DFT results

When Sb substituting for S (next to 1 Cr, 2 Ga and 1 Mg) in MgCrGaS4 in Imma (1 in 16) is calculated with DFT-LDA (remark: doubtful: the moment doesn't fit the electron count, so bands are partly filled on this k-mesh), the calculated E_gap (HOMO-LUMO) is 0.000 eV.
When Ge_As (site 1 of 5) in tetragonal Al3InAs4 in P-4m2 (with 3.12% germanium) is calculated with DFT (PBEsol) (remark: doubtful), the cell spin magnetic moment is 0.333 μB and the largest local magnetic moment (spin contribution) is 0.071 μB.
We ran r2SCAN meta-GGA on a film, in (100) orientation, of AlGaCa6 (approximately 13 Å in thickness, {110}-oriented in the parent tetragonal frame, zinc in place of the outermost aluminum) and found that its work function is 2.88 eV.
We ran r2SCAN meta-GGA on a neutral Mg vacancy (next to 6 Mg and 8 Rh) in Mg3TiRh4 in R-3m (32-atom cell) and found that its D(E) averaged from about 0.4 eV below to about 0.4 eV above EF is 0.432 states/eV per atom.
When a neutral Al-on-Ni antisite in Pt3Ni2CuAl6 in Cmmm (24-atom cell, from the pure elements) is calculated with HSE06 hybrid DFT (remark: doubtful: it includes the strain energy of another functional's geometry), the formation energy E_f is 1.52 eV.
We ran HSE06 hybrid DFT on the (010) surface of orthorhombic Mo3Nb2Ti in Amm2 (6.8 Å thick layer) and found that its D(E) averaged from about 0.2 eV below to about 0.2 eV above EF is 0.990 states/eV per atom.
When the (11-20) surface of rhombohedral AgBr3 in R-3m (4.2 Å thick layer) is calculated with HSE06 hybrid DFT, the calculated band-gap energy is 2.34 eV.
We ran r2SCAN meta-GGA on Pb_Al in monoclinic Al2Cu2S3Se in C2 (1 out of 8) and found that its a-axis length is 12.10 angstrom, its lattice constant b is 5.407 angstrom, its lattice constant c is 5.410 angstrom, its average of the 4 shortest interatomic distances from the doping site is 2.683 angstrom and its volume change per atom is 3.404 %.
We ran r2SCAN meta-GGA on monoclinic GaHg2AgSe3S in Cm and found that its VRH shear modulus G is 15.77 GPa, its Hill Young's modulus EH is 43.03 GPa, its AgHg2GaSe4–AgHg2GaS4 mixing energy (I-42m endmembers as reference) is 2.092 meV/atom, its VRH Poisson's ratio is 0.364, its longitudinal wave speed cL in a polycrystal is 3.322 km s⁻¹ and its speed of sound (shear waves, polycrystal) is 1.535 km s⁻¹.
When the (010) surface of monoclinic NbVO4 in C2/c (10.0 Å thick layer) is calculated with HSE12, the largest local magnetic moment (spin contribution) is 1.641 μB.
We ran HSE06 hybrid DFT on the (100) surface of Ag2InBS4 in I-4 (13.9 Å film) and found that its calculated band-gap energy is 2.31 eV.
We ran BEEF-vdW on the (100) surface of orthorhombic MnV2Ti in Immm (5.8 Å thick layer) (remark: doubtful: it includes the strain energy of another functional's geometry) and found that its surface energy is 2.62 J m-2.
As measured, InPt2Sr2 (C2/c) has a = 10.268, b = 5.99, c = 8.303 Å (on the paper's own axes). We ran r2SCAN meta-GGA on monoclinic InPt2Sr2 in C2/c and found that its a-axis length is 10.35 angstrom, its lattice constant b is 6.009 angstrom, its lattice constant c is 8.322 angstrom, its ρ_calc is 8.971 g cm⁻³, its mean nearest-neighbour distance is 2.913 angstrom and its β (conventional cell) is 103.3 degrees.
We ran EAM (force field) on Zr3Ni in Cmcm (remark: doubtful: it relaxed to a cell whose proportions differ from the given one's by over 8%; without LO-TO splitting) and found that its top zone-centre optical mode is 237 cm-1.
We ran HSE06 hybrid DFT on Sn_In (4-fold site) in tetragonal InTe in I4/mcm (1 out of 16) and found that its largest local magnetic moment (spin contribution) is 0.125 μB.
We ran DFT (PBEsol) on W_Zr (site 1 of 2) in orthorhombic TiZr3Hf4 in Pmn21 (1 out of 12) and found that its substitutional energy is 1.18 eV.
When monoclinic GaIn6P5As2 in Cm is calculated with HISS, the calculated largest Eg near the Fermi energy is 1.011 eV and the calculated E_gap (HOMO-LUMO) is 1.011 eV.
When the (101) surface of tetragonal Ag2Pt3 in I4/mmm (8.3 Å thick layer) is calculated with HSE06 hybrid DFT, the calculated band-gap energy is 0.00 eV.
We ran N12 on Hf5Ga2Sb in Fmmm and found that its D(E) averaged from about 0.4 eV below to about 0.4 eV above EF is 1.020 states/eV per atom.
When the (100) surface of tetragonal RuSrSi3 in I4mm (6.3 Å thick layer) is calculated with r2SCAN meta-GGA, the surface energy is 1.05 J m-2.
We ran DFT (PBEsol) on monoclinic Ti3Nb2HfC6 in C2/m and found that its D(E) averaged from about 0.4 eV below to about 0.4 eV above EF is 0.272 states/eV per atom.
We ran RPA@r2SCAN on tetragonal Ni4NbTa3 in I4mm and found that its E_f is -0.21 eV atom⁻¹.
We ran PET-MAD-S 1.6 (machine-learned potential) on trigonal Mg4Ra4SbP3H4 in P3m1 and found that its elastic tensor component C44 is 20.23 GPa, its highest phonon frequency at q = 0 for the cell used in the calculation is 1035 cm-1, its RaMgPH–RaMgSbH mixing energy (P3m1 endmembers as reference) is 5.507 meV/atom, its VRH Poisson's ratio is 0.304, its longitudinal wave speed cL in a polycrystal is 3.549 km s⁻¹ and its speed of sound (shear waves, polycrystal) is 1.883 km s⁻¹.
When Al_In (site 3 of 3) in monoclinic GaIn3Se4 in Cm (1 out of 12) is calculated with r2SCAN+D3(BJ), the a-axis length is 7.881 angstrom, the lattice constant b is 33.42 angstrom, the lattice constant c is 3.935 angstrom, the average of the 4 shortest interatomic distances from the doping site is 2.503 angstrom and the volume change per atom is -1.194 %.
We ran optPBE-vdW on Ga_Si (next to 6 Pt and 3 Ti) in monoclinic Pt4Ti3Si4 in C2/m (1 out of 12) (remark: doubtful: it includes the strain energy of another functional's geometry) and found that its substitutional energy is 0.33 eV.
We ran r2SCAN meta-GGA on a two-dimensional structure of VZr2Te6 and found that its D(E) averaged from about 0.4 eV below to about 0.4 eV above EF is 0.409 states/eV per atom, its degree of spin polarisation around EF is 51.64 % and its largest local magnetic moment (spin contribution) is 1.895 μB.
When neutral V_Cs in monoclinic TaCsP2O8 in C2/m (48-atom simulation cell) is calculated with DFT (PBEsol) (remark: doubtful), the cell spin magnetic moment is 1 μB.
When the (110) surface of tetragonal ZrHf2Mg in P4mm (6.6 Å thick layer) is calculated with HSE06 hybrid DFT, the work function is 3.67 eV.
When the (001) surface of orthorhombic CoZrSi in Pnma (14.1 Å thick layer) is calculated with r2SCAN meta-GGA, the mean nearest-neighbour distance is 2.428 angstrom, the vertical distance between the film's topmost and bottommost nuclei is 12.91 angstrom and the minimum atomic pair distance r_min is 2.242 angstrom.
We ran HSE06 hybrid DFT on tetragonal SnIn2ZnSr in I4mm and found that its calculated band-gap energy is 0.00 eV.
We ran SOGGA on a film, in (010) orientation, of LaAcS4 (thickness t ≈ 8 Å (ordered-cell indices)) and found that its electron affinity is 2.85 eV.
We ran PET-OMat-S (machine-learned potential) on the (110) surface of cubic GaRh2Mn in Fm-3m (8.4 Å thick layer) and found that its surface energy is 1.78 J m-2.